First-principles data

ordered W<sub>0.25</sub>Mo<sub>0.75</sub> [No. 10] (+2.4% uniaxial strain along [001]) was studied in r²SCAN, where its cell volume per atom equals 15.9 A^3/atom.

Within PBEsol+D3(BJ), Ga<sub>5</sub>AlN<sub>6</sub> [No. 156] (-1% biaxial strain in the (0001) plane) is found to have a hole conductivity effective mass (directional harmonic mean) of 0.508 mₑ.

Fe [I4/mmm] (-1.5% biaxial strain in the (001) plane) was studied in GGA-PBEsol, where its cell volume per atom equals 10.0 A^3/atom. Experiment gives unstrained Fe (Im-3m) a volume of 11.78 Å³/atom (diffraction).

Li<sub>4</sub>MoCrO<sub>8</sub> [No. 38] was studied in MACE-MPA-0 (machine-learned potential), where its cell volume per atom equals 11.9 A^3/atom.

ordered Sn<sub>0.5</sub>Ge<sub>0.5</sub>S [No. 8] was studied in PET-OMat-S (machine-learned potential), where its frequency of the lowest Γ-point optical mode (negative values denote imaginary frequencies) equals 74.13 1/cm.

Within r²SCAN, Co<sub>2</sub>NiSi<sub>6</sub> [No. 164] is found to have a cell volume per atom of 12.6 A^3/atom.

titanium dioxide [No. 225] (on the lattice of ZrO2) was studied in GGA-PBEsol, where its hole conductivity effective mass (directional harmonic mean) equals 0.574 mₑ. Experiment gives unstrained TiO2 (anatase, I41/amd) a hole mass of 0.8 m_e.

LaRu4P12 [Im-3] (-1.5% biaxial strain in the (001) plane) was studied in GGA-PBEsol, where its calculated density equals 5.969 g cm⁻³, its average nearest-neighbor distance equals 2.329 Å, its minimum first-shell distance around P equals 2.260 Å, its d<sub>max</sub> from P to its first coordination shell equals 2.346 Å and its out-of-plane strain ε<sub>⊥</sub> for the (001) orientation equals 1.068 %.

Within HSE, a sheet of BaSn3O4 (on the lattice of PbSn3O4) (remark: doubtful) is found to have a CBM depth below vacuum of 3.73 eV.

ordered W<sub>0.5</sub>Mo<sub>0.5</sub>N [No. 44] (+1% uniaxial strain along [100], other dimensions held) was studied in r²SCAN, where its average nearest-neighbor distance equals 2.169 Å, its minimum first-shell distance around Mo equals 2.169 Å and its d<sub>max</sub> from Mo to its first coordination shell equals 2.222 Å.

ordered Ga<sub>0.75</sub>Al<sub>0.25</sub>As [No. 156] was studied in DFT-LDA, where its CBM effective mass equals 0.04 mₑ.

Within PBE+D3(BJ), WTe2 [Pmn21] (-2% uniaxial strain along [010]) is found to have a cell volume per atom of 24.6 A^3/atom.